Computed values

formula	symmetry	case	functional	remark	result	experiment
CuGaBr4	I-4	-	PBE	-	theoretical bandgap energy 1.67 eV	-
Ni3Zn	I4/mmm	-	r2SCAN	-	D$_{calc}$ 9.11 g/cm^3; formation energy with respect to competing phases 16 meV atom⁻¹; E$_{coh}$ 3.97 eV per atom; N(E$_{F}$) 0.64 per eV per atom	-
BaP2O6	I-42d	-	r2SCAN	-	D$_{calc}$ 3.77 g/cm^3; formation energy with respect to competing phases 47 meV atom⁻¹; E$_{coh}$ 5.56 eV per atom	BaP2O6 (amorphous): density = 3.66 g/cm³ (melt-quenched glass)
Cs4CaNi3F12	R-3m	-	r2SCAN	the magnetic order is undecided	total magnetic moment per atom 0.30 μB/atom	-
NiMnGe2O6	Cmcm	-	a learned potential, on a structure that the potential relaxed and DFT didn't	-	volume of the MLFF-optimized structure without DFT optimization 11.01 A^3/atom; energy of formation ΔE$_{f}$ from a machine-learned interatomic potential at the geometry optimized with that potential rather than DFT -1.829 eV per atom; MLIP energy above competing phases (MLIP-relaxed structure, no DFT relaxation) 94 meV atom⁻¹	-
O$_{4}$PbW	I4$_{1}$/amd, no. 141	compare: structure	PBE	-	volume per atom (PBE) 17.96 A^3/atom; ΔE$_{f}$ (PBE) -1.919 eV per atom	O4PbW (I41/a): volume = 14.91 Å³/atom (diffraction); O4PbW (stolzite, I41/a): formation enthalpy = -268.1 kcal/mol
Cu$_{2}$O$_{2}$Sr	I4$_{1}$/amd, no. 141	gap: HSE06, wavelength: 589, thickness: 500	r2SCAN	-	theoretical Kane energy at the minimum direct band gap 3.58 eV	-
Li3Mn4O8	R-3m	-	r2SCAN+U	-	D$_{calc}$ 4.28 g/cm^3; formation energy with respect to competing phases 92 meV atom⁻¹	-
BNa$_{3}$S$_{3}$	C2/c, no. 15	-	PBE	-	D$_{calc}$ 1.95 g/cm^3; E$_{coh}$ 3.63 eV per atom	-
AgRbSe$_{3}$Zn$_{2}$	P4$_{2}$/mmc, no. 131	-	r2SCAN	-	average volume per atom 26.6 A^3/atom	-
Cl$_{6}$Rb$_{2}$S	Fm-3m, no. 225	-	r2SCAN+rVV10	-	D$_{calc}$ 2.94 g/cm^3; formation energy with respect to competing phases -73 meV atom⁻¹; E$_{coh}$ 2.68 eV per atom	-
O$_{4}$ThZr	P-4m2, no. 115	-	DD-r2SCANH with spin-orbit coupling	-	bandgap difference (lowest direct − fundamental, DD-r2SCANH) 0.11 eV	-
B$_{4}$Cu$_{3}$S$_{8}$	P-4, no. 81	-	PBE	-	total magnetic moment per atom 0.00 μB/atom	-
zinc-blende GaN	F-43m	-	r2SCAN	-	average volume per atom 11.4 A^3/atom	GaN (P63mc): volume = 11.52 Å³/atom (diffraction)
F$_{8}$LuRh	Cccm, no. 66	-	r2SCAN	-	maximum local magnetic moment 0.96 μB; net magnetization 0.00 T; ferromagnetic stabilization energy relative to the lowest competing magnetic order -2 meV per magnetic atom	-
HgI$_{2}$O$_{2}$Pb$_{2}$	C2/m, no. 12	-	HSE06	-	theoretical bandgap energy 2.77 eV	-
La4Y2O9	C2/m	-	PBE	-	average volume per atom 16.1 A^3/atom	-
Ba$_{2}$BiF	P4/nmm, no. 129	-	r2SCAN	-	total magnetic moment per atom 0.00 μB/atom	-
Al$_{2}$Na$_{5}$O$_{8}$Os	C2/m, no. 12	-	r2SCAN	-	average volume per atom 10.3 A^3/atom	-
CdFO$_{2}$Sb	P2$_{1}$/m, no. 11	-	r2SCAN	-	average volume per atom 15.7 A^3/atom	-
MgZrN2	R-3m	-	r2SCAN	-	D$_{calc}$ 5.20 g/cm^3; E$_{coh}$ 5.84 eV per atom	-
Bi$_{4}$Se$_{2}$Te	R-3m, no. 166	-	HSE06	-	theoretical bandgap energy 0.00 eV	-
KLi$_{2}$S$_{4}$Ta	Ama2, no. 40	-	HSE06	-	theoretical direct gap E$_{g}$^dir 3.68 eV	-
Cl$_{3}$Lu	P6$_{3}$/m, no. 176	NSP calculation	r2SCAN+rVV10	-	formation energy from the elements -2.58 eV per atom	Cl3Lu (C2/m): formation enthalpy = -226 kcal/mol (298 K, critical evaluation of experiments)
Ba3MnRu2O9	P-3m1	-	r2SCAN+U	-	total magnetic moment per atom 0.00 μB/atom	-
KCaGeSe3	Cm	-	PBE	-	average volume per atom 30.9 A^3/atom	-
La$_{3}$NbS$_{6}$	R-3c, no. 167	-	r2SCAN+rVV10	-	maximum local magnetic moment 0.93 μB; net magnetization 0.00 T; unsigned degree of spin polarisation at E$_{F}$ 0.0 %; ferromagnetic stabilization energy relative to the lowest competing magnetic order -10.2 meV per magnetic atom	-
Co$_{3}$Si$_{2}$Ti	P6/mmm, no. 191	-	r2SCAN	-	average volume per atom 12.0 A^3/atom	-
F$_{4}$Fe$_{2}$O	I4/mmm, no. 139	-	r2SCAN+U	-	formation energy from the elements -2.29 eV per atom	-
MnPd$_{2}$	Pnma, no. 62	-	r2SCAN	-	maximum local magnetic moment 4.16 μB; net magnetization 0.00 T; unsigned degree of spin polarisation at E$_{F}$ 0.0 %; ferromagnetic stabilization energy relative to the lowest competing magnetic order -88 meV per magnetic atom	ordered moment = 4 μB (orthorhombic, powder, for Mn, sample with 32 at% Mn, neutron diffraction)
α-Li$_{3}$Sb	-	-	HSE06	-	theoretical direct gap E$_{g}$^dir 2.43 eV	Li3Sb (Fm-3m): smallest direct gap = 3.1 eV (film, optical)
BeV2O6	C2	-	r2SCAN	-	formation energy from the elements -2.56 eV per atom	-